DFT results

[HSEsol] GeSiO4 in P-421m, #113: computed direct band gap = 4.547 eV
[LDA] LaScSi2O7 in C2, #5: computed direct band gap = 4.665 eV
[GW (G₀W₀@PBE)] wurtzite AlSb: computed direct band gap = 1.645 eV; vs lab value: AlSb (F-43m): smallest direct gap 2.22 eV (300 K)
[PBE0@PBE] WMoTe4 (tungsten molybdenum telluride) in P-6m2, #187, +3% equibiaxial strain in (0001): computed direct band gap = 1.846 eV
[HSE06@PBE] TlInClBr in P4mm, #99: computed direct band gap = 1.831 eV
[HSE06@PBE] MgCdSe2 (magnesium cadmium selenide) in R3m, #160: computed direct band gap = 2.184 eV
[PBEsol] Cd2As2O7 in C2/m, #12, at the lattice parameters of Zn2As2O7: computed direct band gap = 2.506 eV
[r²SCAN] Ba2ZrTiO6 (barium zirconium titanium oxide) in Fm-3m, #225: computed direct band gap = 2.776 eV
[PBE0] CuTaS3 (copper tantalum sulfide) in Pnma, #62 (remark: doubtful: the step to a band edge, which was taken from another method's bands, may not hold here): computed direct band gap = 1.844 eV; vs lab value: optical gap 1.0 eV (roughly, at an unstated temperature, by diffuse reflectance, on a powder)
[PBE+D3(BJ)] Ge3Si3N8 in C2, #5, uniaxial strain ∥ [001]: -1.2%: computed direct band gap = 3.288 eV
[PBEsol] Ta2O5 (tantalum oxide) in Pmm2, #25, +2% equibiaxial strain in (001): computed direct band gap = 2.461 eV; vs lab value: unstrained Ta2O5 (Amm2): band gap 4.0 eV (powder, diffuse reflectance)
[GW (G₀W₀@PBE)] B8 MgTe: computed direct band gap = 3.018 eV; vs lab value: MgTe (F-43m): band gap 3.6 eV